Simulation summary

[r²SCAN] SnZnGe2N4 [Cm]: hole effective mass (harmonic mean over directions) = 0.836 m_e
[LDA] hexagonal KC₈ [P6/mmm]: DOS near EF (about ±0.2 eV) = 0.240 states/eV per atom
[PBE] Pd6Ge2Si [P-6], +1.5% shear strain between [0001] and [11-20]: DOS near EF (about ±0.2 eV) = 0.225 states/eV per atom, E_strained − E_unstrained = 0.783 meV atom⁻¹, shearing stress (τ) = 1.150 GPa
[HSE06] GeSb₂Te₄, sheet, -1% biaxial strain in its plane (remark: doubtful): ionization potential = 4.61 eV
[PBEsol] tetragonal GaAl₆Sb₇ [I4̄m2]: E_form = -0.11 eV/atom
[GFN1-xTB (tight binding)] rhombohedral GaB₄N₅ [R3m], +1% biaxial strain in the (10-10) plane: cell volume per atom = 7.1 Å³/atom
[LDA] cubic Sn₃As₄ [P4̄3m]: bulk modulus K = 46 GPa
[LDA] tetragonal Fe₉Pt₂Ni [P4/mmm]: calculated band gap Eg = 0.00 eV
[optB88-vdW] Rb4HfSe4 [P-43m]: calculated direct gap Eg,dir = 2.519 eV
[PBE] hexagonal Ta₇Cr₃B₈ [P6/mmm]: cell volume per atom = 11.1 Å³/atom
[PET-OMAD-S (machine-learned potential)] γ-CuBr [F-43m]: cell volume per atom = 21.8 Å³/atom; vs experiment: volume = 23.03 Å³/atom (diffraction)
[PBE+U] trigonal Rb₂K₂V₅O₁₂ [P3̄m1]: lattice parameter a = 5.607 Å, c-axis length = 9.931 Å
[revPBE] Mg₂GeSe₆S, sheet: ionization potential = 6.00 eV
[PET-OMat-S (machine-learned potential)] trigonal Ge₂Au₂Te₅ [P3̄m1]: E_form = -0.07 eV/atom
[BLYP] orthorhombic Pd₃Nb₂Te₈ [Pbam] (remark: doubtful: it includes the strain energy of another functional's geometry): E_form = -0.36 eV/atom
[r²SCAN+D3(BJ)] monoclinic In₂CuSn [C2/m]: DOS near EF (about ±0.2 eV) = 0.367 states/eV per atom, average band velocity magnitude at EF = 11.71 10⁵ m/s
[PET-OMat-S (machine-learned potential)] tetragonal GeSc₂S₄ [I4̄m2]: cell volume per atom = 20.9 Å³/atom
[r²SCAN] trigonal GaAlSb₂ [P3m1]: crystal density = 4.837 g/cm³, mean NN distance = 2.664 Å, lattice parameter a = 4.340 Å, c-axis length = 21.48 Å, mean bond length between the Sb site and its 4 nearest neighbours = 2.667 Å
[PBE] trigonal Ca₃Zn₆As₃BiP₂ [P31m], -1.6% uniaxial strain along [11-20]: E_strained − E_unstrained = 1.912 meV atom⁻¹, σ_uniaxial (tensile > 0) = -1.673 GPa
[PW91+U] monoclinic MnCr₂S₄ [C2/m], +2.4% uniaxial strain along [010], other dimensions held: magnetic moment = 0.14 μB per atom; vs experiment: unstrained MnCr2S4 (spinel, Fd-3m): saturation moment per atom = 0.186 μB (low temperature, canted Mn sublattice)
[PET-OMat-S (machine-learned potential)] tetragonal Pt₄AgLiIn₂ [P4/mmm]: cell volume per atom = 16.5 Å³/atom
[PBEsol] rhombohedral B₄Ge [R3̄m] (remark: doubtful): DOS near EF (about ±0.4 eV) = 0.046 states/eV per atom
[PBEsol] alpha-quartz SiO₂ [P3₂21]: C33 = 92.91 GPa, C44 = 52.92 GPa, polycrystalline longitudinal sound velocity = 5.692 km s⁻¹, transverse sound velocity vt of the polycrystalline aggregate = 3.895 km s⁻¹, Debye temperature derived from elastic moduli = 539.7 K; vs experiment: C33 = 105.75 GPa (quartz, trigonal, single crystal, 298 K), C44 = 58.1 GPa (at 303 K, by resonant ultrasound spectroscopy, on single crystals), longitudinal speed of sound = 5970 m/s (quartz, mean over crystal orientations), transverse speed of sound = 4.09 km/s (295 K, Voigt-Reuss-Hill average of measured elastic constants), Debye temperature = 572 K (alpha-quartz, single crystal, 298 K, from elastic constants)
[PBE] Ag3In3AuSb [Pmm2] (remark: doubtful: it includes the strain energy of another functional's geometry): E_form = 0.03 eV/atom